Simulation summary

Within PBE, Fe3CoNi8 (P2/m) (uniaxial [001] strain of +0.75%) is found to have a mean density of states in a window of roughly ±0.4 eV centred on E_F of 0.818 states/eV per atom, a DOS spin polarization near E_F of -56.17 %, a largest atomic spin magnetic moment of 2.898 μB, an elastic strain energy of 0.390 meV per atom and a σ_uniaxial (tensile > 0) of 1.519 GPa.

Within PBE+U, NaNiVO4 (Cmcm) is found to have a largest atomic spin magnetic moment of 1.800 μB.

Dy4Fe3C6 (R-3m) was studied in PBE, where its unit-cell edge length a equals 5.491 angstrom and its lattice parameter c equals 21.40 angstrom.

Heusler AuCuZn2 was studied in r²SCAN, where its volume per atom equals 14 Å^3/atom. In experiments on AuCuZn2 (Fm-3m), the volume is 14.26 Å³/atom (diffraction).